Simulation summary

Task: estimate the PBE result for FeCo7 (space group No. 35) (uniaxial [010] strain of -1%).
Answer: calculated band gap 0.0 eV

Task: estimate the PBEsol result for delta2-MoN (uniaxial [1-100] strain of -2%).
Answer: calculated band gap 0.0 eV
When unstrained MoN (hexagonal, ordered, P63mc) is measured, the band gap is 0 eV (a metal, no gap).

Task: estimate the PBE0@PBE result for BiInS3 (space group No. 161).
Answer: calculated band gap 2.4 eV
In experiments on BiInS3 (Pnma), the band gap is 1.3 eV (film, 500 nm, optical absorption).

Task: estimate the rSCAN result for ScNbO4 (space group No. 115).
Answer: calculated band gap 2.3 eV
Experimentally, ScNbO4 (monoclinic wolframite-type, P2/c) has a band gap of 4.8 eV (powder, UV-vis diffuse reflectance).

Task: estimate the r2SCAN result for Li8GeO6 (space group No. 185) (+4.5% strain along the [1-100] axis, no transverse cell relaxation).
Answer: calculated band gap 4.2 eV

Task: estimate the PBE0@PBE result for hexagonal Rb3Sb.
Answer: calculated band gap 1.3 eV
As measured, Rb3Sb (cubic) has a band gap of 1.0 eV (p-type photocathode).

Task: estimate the PBE result for CuGaCr2Se6 (space group R3) (+0.5% uniaxial strain along [0001]).
Answer: calculated band gap 0.0 eV

Q: What does HSE06@PBE give for SnPtS4 (space group No. 12)?
A: The calculated band gap is 1.2 eV.

Task: estimate the vdW-DF-C09 result for Sr2SnZrO6 (space group No. 38).
Answer: calculated band gap 2.1 eV

Task: estimate the LDA result for alpha-Ga4GeO8 (space group No. 12).
Answer: calculated band gap 2.2 eV

Task: estimate the r2SCAN result for MgCdSTe (space group No. 156) (biaxially strained by +3% in the (0001) plane).
Answer: calculated band gap 1.1 eV

Q: What does HSEsol give for a 2D form of CdI2 (+1% in-plane biaxial strain)?
A: The calculated band gap is 3.5 eV.